DFT results

VWCO (space group P3m1)
functional: DFT (PBE)
lowest zone-center optical phonon frequency (negative if imaginary): 87.78 1/cm

NaP (space group P4/mmm, No. 123)
functional: DFT (PBE)
remark: doubtful
mean Fermi speed: 11.12 10⁵ m/s

HfZrO4 (space group P21), -1.2% biaxial strain in the (001) plane
functional: CHGNet 0.3.0+D3(BJ) (machine-learned potential)
mean atomic volume: 11.6 Å3/atom

GaAl7N8 (space group P3m1), -1.5% biaxial strain in the (0001) plane
functional: DFT (PBE)
mean atomic volume: 10.5 Å3/atom

AgNO$_3$ (space group R3m, No. 160)
functional: HSE06@PBE
theoretical VBM–CBM gap: 3.50 eV

Hf2AuAl3 (space group R-3m), +2.4% biaxial strain in the (11-20) plane
functional: DFT-LDA
strain along the (11$\bar{2}$0) plane normal: -1.413 %

zircon-type ScPO4 (space group I41/amd), +1% biaxial strain in the (001) plane
functional: HSE06 hybrid DFT
theoretical VBM–CBM gap: 6.68 eV
experimental value: unstrained ScPO4 (I41/amd): optical gap 7.0 eV (single crystal, excitonic)

AlZrN$_2$ (space group R$\bar{3}$m, No. 166)
functional: DFT (PBE)
electronic density of states near the Fermi level (within about 0.2 eV): 0.243 states/eV per atom
mean Fermi speed: 6.868 10⁵ m/s